{"compound": "ZrCuBaO4", "space_group": "I4mm", "system": "at 2 GPa", "method": "GGA-PBEsol", "a [angstrom]": 3.783, "c lattice constant [angstrom]": 12.83, "density ρ [g/cm3]": 6.440, "mean NN distance [angstrom]": 2.081, "shortest bond length from O to its first coordination sphere [angstrom]": 1.892, "longest O bond length in the first coordination shell [angstrom]": 2.109}
{"compound": "Ga3As2Sb", "space_group": "P3m1", "method": "PBE0", "calculated direct band gap [eV]": 0.701}
{"compound": "TaAlCa2O6", "space_group": "I4/m", "system": "-1% uniaxial strain along [100]", "method": "SevenNet-l3i5 (machine-learned potential)", "volume per atom [Å3/atom]": 11.4}
{"compound": "FeO (iron(II) oxide)", "space_group": "I-4m2", "system": "at 6 GPa", "method": "LDA", "electronic density of states near the Fermi level (within about 0.4 eV) [states/eV per atom]": 0.883}
{"compound": "Mo2SSe2Te", "space_group": "P3m1", "system": "P3m1 order with 27% unlike pairs", "method": "rev-vdW-DF2", "volume per atom [Å3/atom]": 21.0}
{"compound": "Ir3WO8", "space_group": "P2/m", "method": "GGA-PBEsol", "formation enthalpy [eV per atom]": -1.15}
{"compound": "PbZnSSe", "space_group": "R3m", "method": "revPBE", "calculated direct band gap [eV]": 1.108}
{"compound": "stishovite (SiO2)", "space_group": "P42/mnm", "system": "at 2 GPa", "lab value": "SiO2 (phase not stated) at ambient pressure: electronic permittivity = 2.3 (from n squared)", "method": "GGA-PBEsol", "softest optical mode frequency at q = 0 (negative if unstable) [cm-1]": 214.0, "average ε∞": 3.457}
{"compound": "L21 AlCo2V", "lab value": "ordered moment = 0.92 μB (for Co)", "method": "WC", "electronic density of states near the Fermi level (within about 0.2 eV) [states/eV per atom]": 0.520, "mean Fermi velocity ⟨vF⟩ [10⁵ m/s]": 2.399, "DOS spin polarization near EF [%]": 85.62, "largest local magnetic moment (spin contribution) [μB]": 0.890}
{"compound": "HgI (mercurous iodide)", "space_group": "F-43m", "lab value": "HgI (I4/mmm): volume = 34.92 Å³/atom (150 K, diffraction)", "method": "rev-vdW-DF2", "volume per atom [Å3/atom]": 46.8}
{"compound": "CuAuO", "space_group": "Cmme", "method": "rSCAN", "remark": "doubtful: it includes the strain energy of another functional's geometry", "formation enthalpy [eV per atom]": -0.18}
{"compound": "Ga3N2P", "space_group": "P63mc", "method": "PW91", "electronic density of states near the Fermi level (within about 0.4 eV) [states/eV per atom]": 0.062}
{"compound": "SnSeTe", "space_group": "P3m1", "system": "on the lattice of PtSeTe", "method": "PBE+D3(BJ)", "C44 [GPa]": 45.66}
{"compound": "AlCr3B4", "space_group": "Pmmm", "system": "+3% uniaxial strain along [010]", "method": "r²SCAN", "calculated bandgap [eV]": 0.00}
{"compound": "TiCa2SiO6", "space_group": "P4/mmm", "system": "-0.5% uniaxial strain along [110]", "method": "GGA-PBE", "effective mass of electrons [m_0]": 0.54}
{"compound": "AuTh", "space_group": "Cmcm", "system": "+0.5% biaxial strain in the (001) plane", "method": "MACE-MPA-0 (machine-learned potential)", "volume per atom [Å3/atom]": 26.5}
{"compound": "GeSi5N8", "space_group": "Pm", "method": "GFN1-xTB (tight binding)", "effective mass of electrons [m_0]": 0.89}
{"compound": "SnZrCaPbO6", "space_group": "F-43m", "method": "GGA-PBE", "volume per atom [Å3/atom]": 14.0}
{"compound": "Cu2Pt", "space_group": "P-3m1", "method": "r²SCAN", "electronic density of states near the Fermi level (within about 0.2 eV) [states/eV per atom]": 0.326, "mean Fermi velocity ⟨vF⟩ [10⁵ m/s]": 8.923}
{"compound": "W4VSi10", "space_group": "I4/mmm", "method": "PET-OMAD-S (machine-learned potential)", "softest optical mode frequency at q = 0 (negative if unstable) [cm-1]": 67.91}
{"compound": "3R-gallium selenide", "system": "+3% biaxial strain in the (0001) plane", "lab value": "unstrained GaSe (P63/mmc): volume = 24.13 Å³/atom (diffraction)", "method": "PBE+D3(BJ)", "volume per atom [Å3/atom]": 25.4}
{"compound": "SnHfGe4Si2O16", "space_group": "Cm", "system": "-2% biaxial strain in the (100) plane", "method": "PET-OMAD-S (machine-learned potential)", "volume per atom [Å3/atom]": 9.5}
{"compound": "Y2ScBN4", "space_group": "I4/mmm", "method": "GGA-PBE", "softest optical mode frequency at q = 0 (negative if unstable) [cm-1]": -487.8}
{"compound": "V3S4Se2", "space_group": "P-3m1", "system": "+1% uniaxial strain along [11-20]", "method": "PBE+D3(BJ)", "mean transverse strain ε_trans [%]": -0.197}